DFT results

At the MACE-MPA-0 (machine-learned potential) level, a substitutional Nb impurity at the Zr site (Nb(Zr)) (site 1 of 2) in HfZr3O8 (I-42m) (site fraction 1/12) shows a substitutional energy of 2.09 eV.
According to MACE-MPA-0 (machine-learned potential), rock-salt PbTe (Fm-3m) has a max. Γ phonon freq. (computed cell) of 67.22 cm⁻¹.
According to GGA-PBEsol, the GaAlSb2 (0 1 0) surface (Pmc21) (film thickness 7.5 Å) has an electron affinity χ of 4.08 eV.
At the HSE06@PBE level, the rutile GeO2 (1 0 1) surface (film thickness 4.8 Å) shows a calculated smallest valence-to-conduction band gap at the same k-point of 5.278 eV. When bulk GeO2 (rutile, P42/mnm) is measured, the band gap is 4.68 eV.
According to GGA-PBE, SnGeSc2Sb2S8 (C222) (remark: doubtful: the gap is so narrow that the bands may be inverted) has a CBM effective mass of 0.20 m0.
According to HSE06@PBE, an isolated sheet of InBr has a calculated bandgap energy of 2.97 eV.
At the r2SCAN+D3(BJ)-ATM level, TaWSe4 (C2/m) shows a calculated bandgap energy of 0.00 eV.
At the GGA-PBE level, the InGaAs2 (11-20) surface (P3m1) (film thickness 6.2 Å) shows an ionization potential of 5.21 eV.
According to SevenNet-0 (machine-learned potential), the L10 CoNi (1 1 0) surface (film thickness 8.6 Å) has a specific surface energy of 2.06 J m-2.
According to GGA-PBE, a neutral vacancy on the Pb sublattice (V(Pb)) in Pb2ZrTiO6 (P4mm) (relative to the pure elements, supercell of 30 atoms) has a formation energy E_f of 3.98 eV.
According to r²SCAN, the (001) surface of Ni3Sn4 (C2/m) (5.1 Å film) (remark: doubtful: it includes the strain energy of another functional's geometry) has a specific surface energy of 0.92 J m-2.
According to r²SCAN, neutral antisite S on the Ag sublattice (S(Ag)) in AgCuS (Cmcm) (24 atoms per supercell) has a calculated largest Eg near the Fermi energy of 0.276 eV and a calculated energy separation between the highest filled and lowest empty states of 0.000 eV. Experiment gives undoped AgCuS (room-temperature orthorhombic (beta), Cmc21) a band gap of 0.9 eV (optical diffuse reflectance).
According to vdW-DF-cx, a neutral vacancy on the Bi sublattice (V(Bi)) (site 2 of 2) in GeBi4Te7 (P-3m1) (36 atoms per supercell) (remark: doubtful: the moment doesn't fit the electron count, so bands are partly filled on this k-mesh) has a calculated largest Eg near the Fermi energy of 0.521 eV and a calculated energy separation between the highest filled and lowest empty states of 0.000 eV. As measured, undoped GeBi4Te7 (P-3m1) has a band gap of 0.21 eV (electrical resistivity).
At the LAK level, Sr2SnS4 (Ama2) shows a calculated largest Eg near the Fermi energy of 3.388 eV and a calculated energy separation between the highest filled and lowest empty states of 3.388 eV.
At the optB86b-vdW level, W3MoTe8 (Pm) shows a calculated bandgap energy of 0.00 eV.
At the HSE06@PBE level, Al4SnGeSi2O14 (Cm) shows a calculated bandgap energy of 4.79 eV.
At the GGA-PBE level, Be2Zn3Se2Te3 (Cm) shows a direction-averaged hole mass mh (harmonic mean) of 0.279 m0.
According to GGA-PBE, the alpha-Zr (11-20) surface (P63/mmc) (film thickness 8.1 Å) has a work function φ of 3.11 eV. As measured, Zr (P63/mmc) has a work function of 4.05 eV (photoelectric measurement).
According to HSE, an isolated sheet of Na2ReIBr5 (remark: doubtful: it includes the strain energy of another functional's geometry) has a mixing energy relative to isostructural Na2ReI6 and Na2ReBr6 sheets of 1.905 meV per atom.
At the rVV10 level, the SnS2 (1 1 0) surface (I-42d) (film thickness 13.0 Å) shows an ionization potential of 6.65 eV. Measurements on SnS2 (P-3m1) find an ionisation energy of 6.44 eV (single crystal, 300 K, slight surface contamination, possible band bending, XPS).
At the GGA-PBEsol level, a (0001) film of Fe3Ni2 (about 8 Å thick ({111} on the underlying cubic axes), with Mo for the outermost Fe) (remark: doubtful) shows a work function φ of 3.04 eV.
At the PBE+D3(BJ) level, the In5As3Sb2 (11-20) surface (R3m) (film thickness 6.6 Å) shows a calculated smallest valence-to-conduction band gap at the same k-point of 0.575 eV. As measured, InAs0.6Sb0.4 (random alloy without CuPt ordering, F-43m) has a band gap of 0.12 eV (film, 13 K, photoluminescence).
At the WC level, the TiPdSi2 (1 0 0) surface (Pmn21) (film thickness 7.8 Å) shows a DOS near EF (about ±0.2 eV) of 0.464 states/eV per atom.
According to PBE+D3(BJ), GaAsP2 (Cm) has an average layer spacing d_avg of 5.695 angstrom.
According to PBE+D3(BJ), a substitutional Cu impurity at the Zn site (Cu(Zn)) (site 1 of 2) in MgZnO2 (P3m1) (site fraction 1/8) (remark: doubtful: it includes the strain energy of another functional's geometry) has a substitutional energy of 2.82 eV.
At the GGA-PBEsol level, the PdNiSi2 (1 1 0) surface (Pmc21) (film thickness 8.8 Å) shows a specific surface energy of 1.57 J m-2.
At the PW91 level, the B1 MgO (0 0 1) surface (film thickness 17.0 Å) (remark: doubtful: it includes the strain energy of another functional's geometry) shows a specific surface energy of 0.90 J m-2. Experimentally, the (001) surface of MgO (Fm-3m) has a surface energy of 1.15 J/m² (single crystal, (001) face, 298 K, in air, cleavage).
At the GGA-PBEsol level, the pyrite-type OsS2 (0 0 1) surface (film thickness 5.6 Å) shows an electron affinity χ of 4.35 eV.
According to GGA-PBEsol, a neutral vacancy on the In sublattice (V(In)) in In2Cu (Fm-3m) (24 atoms per supercell) has a mean outward displacement of first-shell atoms from the defect site of 0.044 angstrom and a maximum atomic displacement in the host lattice of 0.103 angstrom.
At the HSE level, the SrLi4CTe (11-20) surface (R3m) (film thickness 6.4 Å) (remark: doubtful: the cells may differ in a second way, such as a distortion that only some of them made, so their differences needn't come from the stated change) shows an ionization potential of 3.12 eV.
At the mBJ level, KAgO (I4/mmm) shows a calculated bandgap energy of 2.60 eV.
At the GGA-PBEsol level, SnGeSi6O16 (C2) shows a CBM effective mass of 0.86 m0.